DFT results

[PBE] PbTiO2Te in P4/mmm: volume per atom = 19 Å³ per atom
[optB86b-vdW] CaCu5-type ThIr₅ (remark: doubtful: it includes the strain energy of another functional's geometry): enthalpy of formation = -0.4 eV atom⁻¹
[PET-OMAD-S (machine-learned potential)] B4P3N in P-43m: enthalpy of formation = -0.3 eV atom⁻¹
[PBE] CdZn2S3 in I-4m2, +2% biaxial strain in the (001) plane, other dimensions held: strain energy per atom = 7.135 meV/atom, ⟨σ_∥⟩ (tension positive) = 2.512 GPa
[LDA] AlBN2 in P-4m2, -3.6% biaxial strain in the (001) plane: lowest optical phonon frequency at Γ (imaginary shown as negative) = 420.4 1/cm, ε_∞ (isotropic average) = 4.808, static refractive index n(0) averaged over directions = 2.193, optical birefringence (extraordinary minus ordinary) = 0.059
[r2SCAN] monoclinic MgZnO₂ in #12, under an applied pressure of 10 GPa: distance from Zn to its farthest first-shell neighbor = 2.101 Å, ΔV/V_0 = -4.908 %
[PBE] BaFe2S4 in P6322: magnetization M = 0.0 μB per atom
[PBEsol] 2H delafossite CuAlO₂: lowest optical phonon frequency at Γ (imaginary shown as negative) = 62.34 1/cm
[PBE+D3] rhombohedral Sb₂SSeTe in #160 (remark: doubtful): harmonic average of the effective mass of holes over crystal directions = 0.220 m₀
[AM05] tetragonal GaInAl₂N₄ in #123: theoretical band gap E_g = 1.0 eV
[r2SCAN] monoclinic Pd₂InSb in #4, under an applied pressure of 4 GPa (remark: doubtful): density of states N(E) averaged over approximately E_F ± 0.2 eV = 0.258 states/eV per atom
[LDA (VWN)] trigonal MoTi₂Si₆ in #164, under an applied pressure of 5 GPa: theoretical band gap E_g = 0.0 eV
[PBE+D3(BJ)] trigonal WMoS₃Se in #156, (0001) in-plane biaxial strain of +2.4%: volume per atom = 19 Å³ per atom
[rigid-ion Morse (force field)] cubic SrBaZr₂O₆ in #225: volume per atom = 15 Å³ per atom
[r2SCAN] orthorhombic TiPtSi₂ in #31: density of states N(E) averaged over approximately E_F ± 0.2 eV = 0.396 states/eV per atom
[PBEsol] rhombohedral MnCo₂TiO₆ in #146: density of states N(E) averaged over approximately E_F ± 0.2 eV = 0.608 states/eV per atom, spin polarisation of the electronic states near the Fermi level = -99.97 %, largest local spin magnetic moment μ_spin = 2.482 Bohr magnetons
[HSE06@PBE] monoclinic Ag₂Al₂SeS₃ in #5, (001) in-plane biaxial strain of +3%: theoretical smallest valence-to-conduction band gap at the same k-point = 2.709 eV
[RPBE] hexagonal CdS in #186, under an applied pressure of 0.5 GPa: theoretical band gap E_g = 1.2 eV; vs measured: CdS (phase not stated) at ambient pressure: band gap = 2.42 eV (direct, bulk)
[r2SCAN] tetragonal CSi₃ in #115, [100]–[001] shear strain: +1.5%: density of states N(E) averaged over approximately E_F ± 0.2 eV = 0.102 states/eV per atom
[HSE06@PBE] anatase-type ZrO₂, (001) in-plane biaxial strain of +3%: theoretical smallest valence-to-conduction band gap at the same k-point = 5.832 eV; vs measured: unstrained ZrO2 (monoclinic, P21/c): smallest direct gap = 5.3 eV (electron energy loss spectroscopy)
[MACE-MPA-0 (machine-learned potential)] rhombohedral Mg₂InGa₃O₈ in #166, (0001) in-plane biaxial strain of -1.6%: volume per atom = 11 Å³ per atom
[HSE06@PBE] orthorhombic Ta₂O₅ in #59, (001) in-plane biaxial strain of -0.5%: theoretical smallest valence-to-conduction band gap at the same k-point = 4.725 eV; vs measured: unstrained Ta2O5 (Amm2): band gap = 4.0 eV (powder, diffuse reflectance)
[PET-OMat-S (machine-learned potential)] Fe2Co4InSi in R-3m: lowest optical phonon frequency at Γ (imaginary shown as negative) = 128.3 1/cm
[PBE0] monoclinic Cu₂InGaO₄ in #12: theoretical smallest valence-to-conduction band gap at the same k-point = 2.905 eV